First-principles data

[HSE06@PBE] gallium telluride (GaTe), two-dimensional (2D) nanosheet, fixed GaSe cell: calculated bandgap = 1.40 eV
[HSE06@PBE] fluorite calcium fluoride, (111) plane strained biaxially by +0.5%: calculated bandgap = 9.80 eV; vs experiment: unstrained CaF2 (Fm-3m): band gap 11.8 eV
[HSE06@PBE] periclase (magnesium oxide), uniaxial strain ∥ [111]: +3%: calculated bandgap = 6.18 eV; vs experiment: unstrained MgO (magnesia, Fm-3m): band gap 7.8 eV
[DFT (PBEsol)] NiCu (space group Pm-3m), under 12 GPa pressure: calculated bandgap = 0.00 eV